{"compound": "rhombohedral ScInO₃", "space_group": "R3̄", "method": "SevenNet-0 (machine-learned potential)", "GH [GPa]": 61.46, "Hill Young's modulus EH [GPa]": 163.4, "c11 [GPa]": 262.1, "c12 [GPa]": 140.7, "c13 [GPa]": 110.3, "c33 [GPa]": 208.4}
{"compound": "monoclinic Ga₅AlP₅As", "space_group": "Cm", "method": "r2SCAN+rVV10", "harmonic average of the effective mass of holes over crystal directions [m_e]": 0.252}
{"compound": "cubic PdSi", "space_group": "P2₁3", "lab value": "PdSi (Pnma): formation enthalpy = -57.8 kJ/mol", "method": "LDA", "remark": "doubtful: it includes the strain energy of another functional's geometry", "ΔEf [eV per atom]": -0.43}
{"compound": "orthorhombic Li₂PdO₂", "space_group": "Immm", "system": "-2.25% uniaxial strain along [010], other dimensions held", "method": "PBEsol", "remark": "without LO-TO splitting", "highest phonon wavenumber at q = 0 (without LO–TO splitting) [cm⁻¹]": 679}
{"compound": "monoclinic Ge₃Si₃N₈", "space_group": "Pm", "system": "-1.5% uniaxial strain along [100]", "method": "HSE06@PBE", "calculated lowest direct band-gap energy E_dir [eV]": 4.966}
{"compound": "rhombohedral TiAl₃O₆", "space_group": "R3", "method": "LDA", "net magnetic moment μ [μ_B/atom]": 0.10}
{"compound": "cubic perovskite BaRuO₃", "lab value": "BaRuO3 (R-3m): volume = 13.78 Å³/atom (diffraction)", "method": "PBE", "mean atomic volume [Å³ per atom]": 13.3}
{"compound": "tetragonal Ti₂Ru₃RhAl₂", "space_group": "P4/mmm", "system": "+2% biaxial strain in the (001) plane", "method": "PBEsol", "mean atomic volume [Å³ per atom]": 14.2}